First-principles data

AlInO3 [No. 155] | PBEsol | Hill-averaged shear modulus G_H: 90.11 GPa | Hill Young's modulus E_H: 235.2 GPa | C11: 355.2 GPa | C12: 169.9 GPa
Ta2ScYO8 [No. 1] | PBEsol | volume: 11 Å³ per atom
GeCSi6(010) surface [No. 8], 7.4 Å slab | PBEsol (remark: doubtful: it includes the strain energy of another functional's geometry) | surface energy γ: 1.4 J/m2
CoFe2(110) surface [No. 67], 5.8 Å slab | PBE | surface energy γ: 2.5 J/m2
h-MgO(0001) surface, 10.6 Å slab | PBEsol (remark: doubtful: it includes the strain energy of another functional's geometry) | surface energy γ: 0.9 J/m2 [measured: MgO (Fm-3m): surface energy 1.2 J/m² (single crystal, solid-vapour)]
AlTaHfC [No. 164], neutral antisite Ta on the Al sublattice (TaAl), 32-atom supercell, elemental reference states | PBE (remark: doubtful) | formation energy E_f: 1.6 eV
NiPdSi4(11-20) surface [No. 166], 5.9 Å slab | r2SCAN (remark: doubtful) | density of electronic states g(E) within roughly 0.2 eV on either side of the Fermi level: 0.422 states/eV per atom
PbSiGe2 [No. 1], neutral H at an interstitial site (H_i), 32-atom supercell, elemental reference states | r2SCAN | formation energy E_f: 1.2 eV
HfTe5 [No. 63], nanosheet, 2L | PBEsol | vacuum work function: 4.3 eV
Pt3Pd3CoMn [No. 115] | revPBE | density of electronic states g(E) within roughly 0.4 eV on either side of the Fermi level: 1.077 states/eV per atom | spin polarization near the Fermi level: -26.39 % | highest spin moment of any atom: 3.828 μ_B
InSbSe3 [R3m] | PBE+D3(BJ) | C33: 41.72 GPa | C44: 12.89 GPa | isotropic Poisson ratio (VRH): 0.304 | hole eff. mass (directional harmonic avg.): 0.380 m0
NiPt2CoSi4 [No. 6], neutral antisite Co on the Pt sublattice (CoPt) (next to 2 Co, 2 Pt and 6 Si), 32-atom supercell, elemental reference states | AM05 (remark: doubtful: it includes the strain energy of another functional's geometry) | formation energy E_f: 0.5 eV
Bi2Cu3 [No. 164] | PBE+D3(BJ) (remark: doubtful) | density of electronic states g(E) within roughly 0.2 eV on either side of the Fermi level: 0.390 states/eV per atom
TiO2(B), (110) surface plane, 10.6 Å slab | PBEsol+U | calculated smallest direct gap: 3.167 eV [measured: bulk TiO2 (anatase, I41/amd): smallest direct gap 3.5 eV]
fcc La(001) surface [No. 225], 7.7 Å slab | LDA (remark: doubtful: it includes the strain energy of another functional's geometry) | surface energy γ: 0.8 J/m2
α-Bi2Se3, nanosheet, 3L | PBE+D3(BJ) | calculated smallest direct gap: 0.393 eV [measured: Bi2Se3 (tetradymite-type, 6 quintuple layers, R-3m): optical gap 0.5 eV (few layers, film, 6 layers, optical absorption)]